Simulation summary

formula & symmetry & system & theory & remark & result & experiment \\
\hline
Pd2AuZn6 & P-62m & - & TM & - & DOS near E_F (about ±0.2 eV) 0.306 states/eV per atom & - \\
tetragonal Ir4Rh4Zn4Al3In & No. 111 & - & DFT (PBEsol) & - & Voigt–Reuss–Hill shear modulus 105.4 GPa; polycrystalline Young's modulus (Hill) 272.3 GPa; highest zone-center phonon frequency of the computed cell 352.4 cm⁻¹; IrRhZnAl–IrRhZnIn mixing energy (P-43m endmembers as reference) 16.39 meV/atom; ν (Hill average) 0.292; v_L (polycrystal) 5.368 km/s & - \\
LaRhAl4Si2 & P4/mmm & neutral Rh vacancy, 32-atom cell & optB88-vdW & - & DOS near E_F (about ±0.4 eV) 0.363 states/eV per atom & - \\
tetragonal KNaMg2Bi2 & No. 99 & neutral K vacancy, 24-atom cell, chemical potentials of the pure elements & TPSS & doubtful: it includes the strain energy of another functional's geometry & formation enthalpy 1.67 eV & - \\
orthorhombic Cd3Se2Te & No. 44 & Bi-for-Se substitution, substitution level 1/10 & r2SCAN meta-GGA & - & energy of substitution 2.71 eV & - \\
Ti2V2W3 & R-3m & (10-11) surface, 7.5 Å film & r2SCAN meta-GGA & - & E_surf 2.62 J/m2 & - \\
scheelite-type calcium molybdate & No. 88 & Pd-for-Ca substitution, substitution level 1/4 & TM & doubtful & calculated largest gap near E_F 1.444 eV & undoped CaMoO4 (I41/a): band gap = 4.76 eV (single crystal, optical absorption edge) \\
rhombohedral V2Pd2C & No. 166 & neutral B interstitial, 35 atoms per supercell & r2SCAN meta-GGA & - & largest displacement magnitude among host-lattice atoms 0.234 Å & - \\
orthorhombic CsKMgPb & No. 40 & Ba-for-K substitution, substitution level 1/8 & r2SCAN meta-GGA & - & lattice parameter a 6.695 Å; b lattice parameter 9.146 Å; c-axis lattice parameter 11.66 Å; mean dopant–neighbour distance over the 15 closest atoms 4.305 Å; relative change in volume per atom -0.831 % & - \\
monoclinic MgZn5SSe5 & No. 8 & Ga-for-Zn substitution (site 1 of 5), substitution level 1/15 & DFT-LDA & - & calculated largest gap near E_F 1.118 eV; calculated electronic gap between occupied and empty levels 0.000 eV & - \\
monoclinic In2GaAl5N8 & No. 8 & neutral native Ga interstitial, 32-atom cell, chemical potentials of the pure elements & r2SCAN+D3(BJ) & doubtful: it includes the strain energy of another functional's geometry & formation enthalpy 7.63 eV & - \\
monoclinic PtNiCu2Al6 & No. 8 & - & PET-OMat-S (machine-learned potential) & - & bulk elastic modulus 120 GPa & - \\
(10-11)-oriented rhombohedral Fe2Sb3 surface & No. 167 & thickness t = 7.8 Å & HSE06 hybrid DFT & doubtful & work function Φ 4.49 eV & - \\
Ba3Ag5 & Cmcm & - & DFT (PBEsol) & - & volume 28.7 Å³/atom & - \\
(11-20)-oriented hexagonal KCuSe surface & No. 194 & thickness t = 8.2 Å & TASK & - & ionisation energy 3.56 eV & - \\
tetragonal In2Ag12AlGa & No. 139 & - & r2SCAN meta-GGA & - & ρ 9.547 g cm⁻³; nearest-neighbor distance averaged over all atoms 2.881 Å; lattice parameter a 8.312 Å; c-axis lattice parameter 8.160 Å; average distance from Al to its 12 nearest neighbors 2.886 Å; average distance from Ga to its 12 nearest neighbors 2.903 Å & - \\
(100)-oriented tetragonal ZrTi3N4 surface & No. 139 & thickness t = 8.6 Å & EV93 & - & work function Φ 1.90 eV & - \\
Ba2V3O9 & P21 & La substituting for Ba (10-fold site), 1 in 4 & DFT (PBEsol) & - & cell spin magnetic moment 3 μB; maximum atom-resolved spin moment 1.126 μB & - \\
Nb3W3Mo2 & Immm & (100) surface, 9.0 Å film & HSE06 hybrid DFT & - & work function Φ 4.62 eV & - \\
triclinic Sr2CaGa2P4 & No. 1 & - & r2SCAN+D3(BJ) & doubtful: it includes the strain energy of another functional's geometry & formation enthalpy -1.06 eV atom⁻¹ & - \\
tetragonal K2TiNbO6 & No. 99 & Bi-for-Ti substitution, substitution level 1/4 & r2SCAN-L & - & DOS near E_F (about ±0.4 eV) 0.414 states/eV per atom; cell spin magnetic moment 0.000 μB; maximum atom-resolved spin moment 0.000 μB & - \\
triclinic CsHg & No. 2 & Au-for-Hg substitution (7-fold site), substitution level 1/16 & r2SCAN meta-GGA & - & lattice parameter a 7.269 Å; b lattice parameter 7.535 Å; c-axis lattice parameter 7.658 Å; mean dopant–neighbour distance over the 2 closest atoms 2.928 Å; relative change in volume per atom -1.640 % & - \\
(110)-oriented monoclinic FeBi2F8 surface & No. 12 & thickness t = 11.5 Å & r2SCAN+rVV10 & - & net magnetic moment μ 0.36 μB/atom & - \\
monoclinic In6GaAlN8 & No. 6 & neutral N vacancy (site 1 of 8), 32 atoms per supercell & DFT (PBEsol) & - & calculated largest gap near E_F 0.803 eV; calculated electronic gap between occupied and empty levels 0.000 eV & - \\
tetragonal manganese mononitride & - & In-for-Mn substitution, substitution level 1/16 & MACE-MPA-0 (machine-learned potential) & - & energy of substitution 2.36 eV & - \\
Hf6MnSn2 & P-62m & neutral Sn vacancy, 27-atom cell & DFT (PBEsol) & - & DOS near E_F (about ±0.4 eV) 0.971 states/eV per atom & - \\
monoclinic Ti4Co2Al5 & No. 10 & - & EAM (force field) & doubtful: it relaxed to a cell whose proportions differ from the given one's by over 8% & Voigt–Reuss–Hill shear modulus 27.46 GPa; polycrystalline Young's modulus (Hill) 71.98 GPa; ν (Hill average) 0.310; v_L (polycrystal) 4.970 km/s; transverse elastic wave velocity in the polycrystal 2.605 km/s; elastic-constant Debye temperature T_D 340.3 K & - \\
(100)-oriented tetragonal BaMgAsF surface & No. 129 & thickness t = 8.7 Å & GW (G0W0@r2SCAN) & - & calculated energy band gap 2.73 eV & - \\
triclinic Li2AgMnCl6 & No. 1 & neutral antisite Ag on the Li sublattice (site 2 of 2), 30 atoms per supercell & HSE06 hybrid DFT & - & calculated largest gap near E_F 2.101 eV; calculated electronic gap between occupied and empty levels 0.714 eV; cell spin magnetic moment 12 μB; maximum atom-resolved spin moment 3.955 μB & - \\
(110)-oriented cubic MgYNiCu surface & No. 216 & thickness t = 4.6 Å & HSE06 hybrid DFT & doubtful: the k-mesh, or the interpolation on it, may be too coarse & DOS near E_F (about ±0.2 eV) 0.512 states/eV per atom & - \\
tetragonal barium chromate (BaCrO4) & No. 141 & - & DFT (PBEsol) & - & calculated E_g (direct) 2.495 eV & BaCrO4 (Pnma): band gap = 2.63 eV \\
orthorhombic cadmium telluride (CdTe) & No. 61 & (010) surface, thickness t = 9.2 Å & WC & doubtful: it includes the strain energy of another functional's geometry & E_surf 0.16 J/m2 & - \\